compound	symmetry	case	experiment	theory	remark	result
ordered W0.75Mo0.25C	No. 38	+2.25% strain applied along the [100] axis	-	PBE	-	density of states within about 0.2 eV of the Fermi energy 0.171 states/eV per atom; elastic strain energy 9.077 meV/atom; σ (uniaxial, tension positive) 12.66 GPa
Co1 Fe1 Mn1 Ni1	No. 25	(001)-plane biaxial strain: +1.6%, cell clamped out of plane	-	r²SCAN+rVV10	-	density of states within about 0.2 eV of the Fermi energy 0.744 states/eV per atom; mean Fermi velocity ⟨v_F⟩ 3.341 10⁵ m/s; electron spin polarization in an energy window around E_F -56.61 %; largest local spin magnetic moment μ_spin 3.309 μ_B
Pd1 S2	No. 164	-	-	PBEsol	-	density of states within about 0.2 eV of the Fermi energy 0.318 states/eV per atom; mean Fermi velocity ⟨v_F⟩ 4.276 10⁵ m/s
Bi1 Cu1 F4	No. 65	-	-	PBEsol	doubtful	density of states within about 0.2 eV of the Fermi energy 0.359 states/eV per atom
3R-CaSi2	-	-	-	PBE	-	density of states within about 0.2 eV of the Fermi energy 0.229 states/eV per atom; mean Fermi velocity ⟨v_F⟩ 4.037 10⁵ m/s; isotropically averaged Drude plasma energy 2.294 eV; in-plane Drude plasma frequency 1.977 eV; c-axis unscreened plasma energy 2.823 eV; ρ_0λ averaged over transport directions 44.02 10⁻¹⁶ Ω m²
Ba2PbSnO6	P4/mmm	-	-	WC	doubtful	density of states within about 0.2 eV of the Fermi energy 0.093 states/eV per atom
δ-TiN	-	-	-	PW91	-	density of states within about 0.2 eV of the Fermi energy 0.426 states/eV per atom; mean Fermi velocity ⟨v_F⟩ 7.025 10⁵ m/s
ordered Zr0.5Ti0.5GeSi	No. 5	(001)-plane biaxial strain: +3%, cell clamped out of plane	-	rSCAN	-	density of states within about 0.2 eV of the Fermi energy 0.341 states/eV per atom
As2 Cr2 Sr1	No. 139	-	ordered moment 1.9 μB (for Cr, give or take 0.1, at 12 K, by neutron diffraction, on a polycrystal)	PBEsol	-	density of states within about 0.2 eV of the Fermi energy 0.694 states/eV per atom; largest local spin magnetic moment μ_spin 2.276 μ_B
Ag1 Al3 Cu1	No. 160	-	-	r2SCAN	-	density of states within about 0.2 eV of the Fermi energy 0.269 states/eV per atom
Nb3 Rh1	No. 223	-	-	PW91	-	density of states within about 0.2 eV of the Fermi energy 0.784 states/eV per atom
B3 In1 Sb4	No. 6	-	-	PBE	-	density of states within about 0.2 eV of the Fermi energy 0.156 states/eV per atom
GdGaGe	P-6m2	-	-	PBE	doubtful	density of states within about 0.2 eV of the Fermi energy 0.466 states/eV per atom; electron spin polarization in an energy window around E_F -46.21 %
Hf1 Nb1 Si4 Ti2	No. 47	(001)-plane biaxial strain: +2.4%, cell clamped out of plane	-	PBE	-	density of states within about 0.2 eV of the Fermi energy 0.610 states/eV per atom; elastic strain energy 14.52 meV/atom; average in-plane stress (σ_xx + σ_yy)/2 (tensile > 0) 5.842 GPa
Ga2 Ge2 Te5	No. 164	-	-	PBE	-	density of states within about 0.2 eV of the Fermi energy 0.418 states/eV per atom
stannite Cu2MnSnS4	I-42m	-1.5% biaxial strain in the (100) plane	unstrained Cu2MnSnS4 (I-42m): ordered moment 4.28 μB (single crystal, for Mn, 2 K, single-crystal neutron diffraction)	PBE	-	density of states within about 0.2 eV of the Fermi energy 0.121 states/eV per atom; electron spin polarization in an energy window around E_F 17.14 %; largest local spin magnetic moment μ_spin 4.099 μ_B; elastic strain energy 1.992 meV/atom; average in-plane stress (σ_xx + σ_yy)/2 (tensile > 0) -0.957 GPa
As1 Mn2 P2	No. 194	fixed Mn2SbP2 cell	-	LDA	-	density of states within about 0.2 eV of the Fermi energy 0.681 states/eV per atom; electron spin polarization in an energy window around E_F -33.10 %; largest local spin magnetic moment μ_spin 2.589 μ_B
ordered Hf0.5Zr0.5N	No. 187	-	-	SCAN	-	density of states within about 0.2 eV of the Fermi energy 0.254 states/eV per atom
Mo	Im-3m	-	shear modulus 117 GPa (297 K), Young's modulus 324 GPa (bcc), C11 440.8 GPa (single crystal, 298 K, adiabatic), C12 176 GPa (single crystal, 293 K, ultrasonic)	PW91	-	density of states within about 0.2 eV of the Fermi energy 0.638 states/eV per atom; mean Fermi velocity ⟨v_F⟩ 7.826 10⁵ m/s; arithmetic mean of the Voigt and Reuss shear moduli 115.7 GPa; modulus of elasticity (Hill average) 302.3 GPa; second-order elastic constant C11 459.1 GPa; second-order elastic constant C12 160.1 GPa
TiSi	Cmmm	-	-	PBE	-	density of states within about 0.2 eV of the Fermi energy 0.583 states/eV per atom; mean Fermi velocity ⟨v_F⟩ 4.376 10⁵ m/s
Co1 Mn1 Nb1 Sc1	No. 99	fixed ScVMnCo cell	-	PBEsol	doubtful	density of states within about 0.2 eV of the Fermi energy 0.410 states/eV per atom
Ti2SiGe	C2/m	-1.2% biaxial strain in the (010) plane	-	r²SCAN+rVV10	-	density of states within about 0.2 eV of the Fermi energy 0.466 states/eV per atom
Fe1 In1 N1 P1	No. 25	-3% biaxial strain parallel to (001)	-	r2SCAN	doubtful	density of states within about 0.2 eV of the Fermi energy 0.473 states/eV per atom
Be1 Hg1 S2	No. 123	-	-	PBEsol	-	density of states within about 0.2 eV of the Fermi energy 0.249 states/eV per atom; mean Fermi velocity ⟨v_F⟩ 6.754 10⁵ m/s
TiMo	Cmmm	+1% uniaxial strain along [010], other dimensions held	-	PW91+SOC	-	density of states within about 0.2 eV of the Fermi energy 1.207 states/eV per atom; mean Fermi velocity ⟨v_F⟩ 4.344 10⁵ m/s
L10 PdFe	-	-	ordered moment 3.01 μB (for Fe, extrapolated from room temperature to 0 K, by neutron diffraction)	vdW-DF2	-	density of states within about 0.2 eV of the Fermi energy 0.591 states/eV per atom; mean Fermi velocity ⟨v_F⟩ 5.089 10⁵ m/s; electron spin polarization in an energy window around E_F -61.17 %; largest local spin magnetic moment μ_spin 2.882 μ_B
GaBSb2	P3m1	-	-	PBEsol	-	density of states within about 0.2 eV of the Fermi energy 0.104 states/eV per atom
Al1 Ru2 Ti1	No. 123	-	-	PBEsol	-	density of states within about 0.2 eV of the Fermi energy 0.627 states/eV per atom; mean Fermi velocity ⟨v_F⟩ 3.874 10⁵ m/s
NaCl-type InAs	-	-	-	PBEsol	-	density of states within about 0.2 eV of the Fermi energy 0.564 states/eV per atom; mean Fermi velocity ⟨v_F⟩ 8.504 10⁵ m/s
Au2 Mg1	No. 139	-	-	PBEsol+D3(BJ)	-	density of states within about 0.2 eV of the Fermi energy 0.299 states/eV per atom; mean Fermi velocity ⟨v_F⟩ 11.32 10⁵ m/s
Cs2 Cu1 F6 Pd1	No. 225	-	-	LDA	-	density of states within about 0.2 eV of the Fermi energy 0.375 states/eV per atom
Mn6ZnPbC2	P4/mmm	on the lattice of Mn6ZnGaC2	-	PBE	-	density of states within about 0.2 eV of the Fermi energy 0.713 states/eV per atom; electron spin polarization in an energy window around E_F -33.68 %; largest local spin magnetic moment μ_spin 1.413 μ_B